First-principles data

Within HSE06 hybrid DFT, Ga2Al3AsSb4 (space group Cm) is found to have a unit-cell parameter a of 22.29 angstrom, a lattice constant b of 4.291 angstrom, a c of 6.057 angstrom, a crystallographic density Dx of 4.659 g/cc, an average nearest-neighbor distance of 2.586 angstrom and a lattice parameter β (conventional cell) of 105.8 deg.

bismuthinite (Bi2S3) (space group Pnma) (-2% uniaxial strain along [001]) was studied in r2SCAN+D3(BJ), where its unit-cell parameter a equals 11.43 angstrom, its lattice constant b equals 4.001 angstrom, its c equals 10.85 angstrom, its crystallographic density Dx equals 6.886 g/cc, its average nearest-neighbor distance equals 2.662 angstrom and its minimum first-shell coordination distance d_min of Bi equals 2.616 angstrom. In experiments on Bi2S3 (Pnma), a = 11.322 Å (powder X-ray diffraction, on the paper's own axes). In experiments on unstrained Bi2S3 (bismuthinite, Pnma), the density is 6.78 g/cm³ (natural mineral).

Within r2SCAN meta-GGA, MoPd4Ag (space group Pmmm) (-1.2% biaxial strain in the (010) plane) is found to have a unit-cell parameter a of 2.732 angstrom, a lattice constant b of 4.054 angstrom, a c of 8.200 angstrom, a crystallographic density Dx of 11.51 g/cc, an average nearest-neighbor distance of 2.661 angstrom and a minimum first-shell coordination distance d_min of Mo of 2.646 angstrom.

orthorhombic AgInS2 was studied in r2SCAN meta-GGA, where its unit-cell parameter a equals 7.046 angstrom, its lattice constant b equals 8.291 angstrom, its c equals 6.742 angstrom, its crystallographic density Dx equals 4.837 g/cc and its average nearest-neighbor distance equals 2.493 angstrom. Measurements on it find a = 6.997, b = 8.273, c = 6.694 Å (diffraction, on the paper's own axes). Measurements on AgInS2 (chalcopyrite, I-42d) find a density of 5 g/cm³ (low-temperature form).